DFT results

- sodium metasilicate (Cmc2$_{1}$, orthorhombic): GW (G0W0@PBE) calculated band gap 6.88 eV
- FePtMn2 (F-43m): DFT (PBE) calculated band gap 0.00 eV
- SbAs$_{7}$ (Pm, monoclinic), +1% biaxial strain in the (100) plane: PBE+D3(BJ) calculated band gap 0.00 eV
- MoW$_{2}$Nb$_{2}$ (Cm, monoclinic), -3% biaxial strain in the (001) plane: DFT (PBEsol) calculated band gap 0.00 eV
- NiCoGeSi (Pm, monoclinic), +2% biaxial strain in the (001) plane, other dimensions held: DFT-LDA calculated band gap 0.00 eV
- SnSi2CGe2 (Cm), +3.38% shear strain between [001] and [010]: DFT (PBE) calculated band gap 0.00 eV
- GeSiO4 (P63): GW (G0W0@PBE) calculated band gap 7.41 eV
- Li2TaNbO6 (R-3): DFT (PBE) calculated band gap 2.82 eV
- zincblende boron phosphide, -4.5% uniaxial strain along [111]: HSE06@PBE calculated band gap 1.41 eV [lab value: unstrained BP (F-43m): band gap = 2.0 eV (300 K)]
- AuGaNI (R3m): vdW-DF calculated band gap 0.00 eV
- Ga$_{2}$InScO$_{6}$ (R3, rhombohedral): DFT-LDA calculated band gap 2.84 eV
- RuFe (Cmmm): LAK calculated band gap 0.00 eV
- Al$_{2}$Nb$_{3}$Hf$_{3}$C$_{4}$ (P3m1, trigonal), at 8 GPa: r2SCAN+rVV10 calculated band gap 0.00 eV
- SnCSi$_{2}$O$_{8}$ (P3, trigonal): HSE06@PBE calculated band gap 4.46 eV
- SnGeBi$_{2}$Te$_{5}$ (P1, triclinic), P1 order with 56% unlike pairs: PW91 (remark: doubtful: the k-points may have missed a band edge, or a crossing of bands) calculated band gap 0.38 eV
- Al$_{6}$TaTi (P4/mmm, tetragonal), +1% biaxial strain in the (001) plane, other dimensions held: DFT (PBE) calculated band gap 0.00 eV
- ScAl$_{2}$N$_{3}$ (P3m1, trigonal), +1.5% uniaxial strain along [1-100]: HSE03 calculated band gap 4.09 eV
- Zn$_{3}$CdMg$_{2}$O$_{6}$ (Cm, monoclinic): vdW-DF-cx calculated band gap 1.20 eV
- Zn$_{2}$NiPd (P4/mmm, tetragonal), +1.6% uniaxial strain along [110]: TPSS calculated band gap 0.00 eV
- GaIn$_{2}$BiO$_{6}$ (R3, rhombohedral): DFT (PBE) calculated band gap 2.03 eV
- Al4P3As (R3m), -1% uniaxial strain along [1-100]: DFT (PBE) calculated band gap 1.23 eV
- tin diselenide, sheet: DFT (PBEsol) calculated band gap 0.73 eV
- HZO (P2$_{1}$/c, monoclinic): HSE06@PBE calculated band gap 5.69 eV
- InKTe$_{2}$ (I4/mcm, tetragonal), on the lattice of TlInTe2: HSE06@PBE calculated band gap 1.53 eV